compound	symmetry	case	method	remark	result	observed
CsPbIBr2 (cesium lead iodide dibromide)	P4/mmm	-	MS2	-	calculated band gap 1.17 eV	-
WS2	P63/mmc	-	PBE+D3(BJ)	-	lowest ω_opt(Γ) (< 0 if imaginary) 30.13 cm⁻¹; one-third of the trace of the high-frequency dielectric tensor 11.61; direction-averaged n(0) 3.407	refractive index = 2.44 (layered, uniaxial, at 1550 nm, along c, spectroscopic ellipsometry); WS2 (3R, R3m): electronic permittivity = 19 (in the basal plane, 298 K, derived from reflectance at 0.83 um)
Hf3S4Se2	P-3m1	P-3m1 site ordering, fraction of unlike pairs = 17%	PET-MAD-S 1.6+D3(BJ) (machine-learned potential)	-	cell volume per atom 23.2 Å^3/atom	-
Ge2Ni3Pt5Si6	Pm	+2.4% axial strain along [100] at fixed cross-section	PET-OMat-S (machine-learned potential)	-	energy difference ΔE with respect to the unstrained lattice 5.399 meV/atom; σ_uniaxial (tensile > 0) 4.814 GPa	-
Ca2Cl6Pb	P-3m1	-	SevenNet-0 (machine-learned potential)	-	cell volume per atom 26.9 Å^3/atom	-
CsGeI3 (cesium germanium iodide)	R3m	+1% (11-20) biaxial strain, out-of-plane dimension fixed	HSE06@PBE	-	calculated lowest direct band-gap energy E_dir 1.139 eV	unstrained CsGeI3 (R3m): band gap = 1.51 eV (20 K, band-edge photoluminescence peak)
CuPt-ordered In0.5Ga0.5P	R3m	-	LDA	-	cell volume per atom 22.3 Å^3/atom	-
NiRuSi4	R-3m	-	revPBE	-	cell volume per atom 14.6 Å^3/atom	-
B2 AgCd	-	-	PBE	-	cell volume per atom 19.5 Å^3/atom	volume = 18.46 Å³/atom (diffraction)
F6MgRb2Zn	P4/mmm	-	PBEsol	-	cell volume per atom 13.6 Å^3/atom	-
CsLiO6Ta2	Fm-3m	-	vdW-DF-cx	doubtful: it includes the strain energy of another functional's geometry	enthalpy of formation -2.61 eV atom⁻¹	-
CrTiHfN3	P3m1	+1% biaxial strain in the (0001) plane	PBE	-	cell volume per atom 10.2 Å^3/atom	-